Simulation summary

[DFT-PBEsol] InNi3 [I4/mmm, No. 139]: formation enthalpy = -0.08 eV atom⁻¹; vs experimental value: InNi3 (P63/mmc): formation enthalpy -46.93 kJ/mol (298.15 K, experimental value quoted from Schmid)
[PBEsol+D3(BJ)] C [Fd-3m] (remark: without LO-TO splitting): highest phonon wavenumber at q = 0 (without LO–TO splitting) = 1319 cm^-1; vs experimental value: highest zone-centre phonon 1332 cm⁻¹ (diamond, single crystal, T2g, Raman)